Simulation summary

At the MACE-MPA-0 (machine-learned potential) level, Ir8 Mg1 in I4/mmm, No. 139 shows an isotropic shear modulus μ (Hill approximation) of 171.7 GPa, an aggregate Young's modulus Y (VRH) of 441.1 GPa, an elastic stiffness coefficient c<sub>11</sub> of 571.2 GPa, an elastic stiffness coefficient c<sub>12</sub> of 192.1 GPa, an elastic stiffness coefficient c<sub>13</sub> of 250.6 GPa and an elastic stiffness coefficient c<sub>33</sub> of 536.2 GPa. According to AM05, Cd5 S3 Se3 Zn1 in P3m1, No. 156 (-0.75% biaxial strain parallel to (10-10)) has a calculated band gap of 0.8 eV. According to r²SCAN, Mg1 Te7 Zn6 in R3m, No. 160 (+1.5% biaxial strain parallel to (11-20)) has a CBM effective mass of 0.12 mₑ. At the rVV10 level, Li2ReI6 in P-31m (remark: not the ground state) shows a formation energy per atom of -0.9 eV per atom. According to RPA@r²SCAN, MgCd3O4 in Cmmm (Immm order) has a ΔE vs. Cmmm order of -0.089 meV per atom. At the HISS level, PbH3BrClF in Pnma (on the lattice of SnH3BrClF) shows a CBM effective mass of 1.41 mₑ. At the PET-OMat-S (machine-learned potential) level, Co1 In1 V2 in Immm, No. 71 shows a lowest q = 0 optical phonon frequency ν<sub>opt</sub> (minus sign if imaginary) of 121.8 1/cm. According to DD-r²SCANH, C5H5ClISb in P21/m has a calculated minimum vertical band gap of 2.940 eV. At the GGA-PBEsol level, Mo5 Ti2 in C2/m, No. 12 shows a formation energy per atom of -0.2 eV per atom. According to GGA-PBEsol, NbTi2Si3C6 in P3m1 has a formation energy per atom of 0.0 eV per atom. According to rVV10, BiInS3 in R3m has a CBM effective mass of 0.24 mₑ. According to r²SCAN, C3 Ge3 Hf1 Ta5 in P3m1, No. 156 has a mass density of 10.73 g/cm³, an average nearest-neighbor distance of 2.237 Å, a cell length a of 3.220 Å, a c-axis lattice parameter of 23.04 Å and an avg. NN distance at the Hf site (10 neighbors) of 3.065 Å. In the lab, LaVO3 (Pnma) shows a volume of 12.08 Å³/atom (diffraction). At the r²SCAN level, lanthanum vanadium trioxide (LaVO<sub>3</sub>) in Imma, No. 74 shows a volume per atom of 12 Å^3/atom. According to CHGNet 0.3.0 (machine-learned potential), MoGeO4 in Pmmm has a volume per atom of 11 Å^3/atom. At the r²SCAN level, Mo1 O12 W3 in I4mm, No. 107 (+1.2% uniaxial deformation along [100]) shows a lowest photon energy hν with α ≥ 10 μm⁻¹ of 2.094 eV, an optical reflectance for 589 nm light of 24.87 %, a real refractive index (589 nm) of 2.902, a real refractive index (193 nm) of 1.397 and an extinction coefficient k at 193 nm of 0.889. At the GGA-PBEsol level, C1 Si2 Sn9 in P3m1, No. 156 (-0.8% uniaxial deformation along [1-100]) shows a near-Fermi-level density of states (DOS, window half-width ≈ 0.4 eV) of 0.232 states/eV per atom, a strain energy per atom of 0.268 meV per atom and an applied uniaxial stress (σ > 0 for tension) of -0.426 GPa.